Crystal & Space group & System & measured & Method & Remark & Highest zone-center phonon frequency [cm-1] \\
\hline
Li-Mn-Pt compound Li5MnPt6 & Immm, No. 71 & - & - & GGA-PBEsol & not the ground state; without LO-TO splitting & 445 \\
Nb-Zn-Tl compound NbZn2Tl & P4/mmm, No. 123 & - & - & GGA-PBEsol & without LO-TO splitting & 209 \\
Mg2GeO4 & I-42d & - & Mg2GeO4 (Fd-3m): highest zone-centre phonon = 777 cm⁻¹ (powder, Raman) & GGA-PBEsol & without LO-TO splitting & 754 \\
Mg2Ga2Sn3 & P-1 & - & - & PET-MAD-S 1.6 (machine-learned potential) & doubtful; without LO-TO splitting & 211 \\
C32H16O6 & P21/c, No. 14 & at 1 GPa & - & rVV10 & without LO-TO splitting & 3150 \\
Ca2Rh3P & R-3m & - & - & PET-OMat-S (machine-learned potential) & without LO-TO splitting & 273 \\
Co5PtPdNi3 & Amm2 & - & - & EAM (force field) & without LO-TO splitting & 290 \\
Al2B4SbAs5 & Cm, No. 8 & - & - & SevenNet-l3i5 (machine-learned potential) & without LO-TO splitting & 682 \\